DFT results

[DFT (r2SCAN)] 2H-Ge (remark: without LO-TO splitting): highest zone-center phonon frequency = 295 cm⁻¹ [lab value: highest zone-centre phonon 299 cm⁻¹ (4-layer polytype, powder, Raman)]
[hybrid DFT (HSE06)] BeSnGe2P4 (space group I-4, No. 82) (remark: without LO-TO splitting): highest zone-center phonon frequency = 548 cm⁻¹
[DFT (PBEsol)] CoB (space group Cmcm, No. 63) (remark: without LO-TO splitting): highest zone-center phonon frequency = 702 cm⁻¹
[DFT (r2SCAN)] Cd3Zn3S2Te4 (space group Cm), +0.5% biaxial strain in the (001) plane (remark: without LO-TO splitting): highest zone-center phonon frequency = 274 cm⁻¹
[hybrid DFT (HSE06)] LaMoN3 (space group Ama2, No. 40) (remark: without LO-TO splitting): highest zone-center phonon frequency = 963 cm⁻¹
[MACE-MPA-0 (machine-learned potential)] Y4NS3 (space group Cmmm, No. 65) (remark: without LO-TO splitting): highest zone-center phonon frequency = 335 cm⁻¹
[DFT (r2SCAN)] InGa6P7 (space group R3m, No. 160) (remark: without LO-TO splitting): highest zone-center phonon frequency = 392 cm⁻¹
[PET-OMat-S (machine-learned potential)] La5Ag (space group P4/mmm), +3% biaxial strain in the (110) plane, other dimensions held (remark: without LO-TO splitting): highest zone-center phonon frequency = 88 cm⁻¹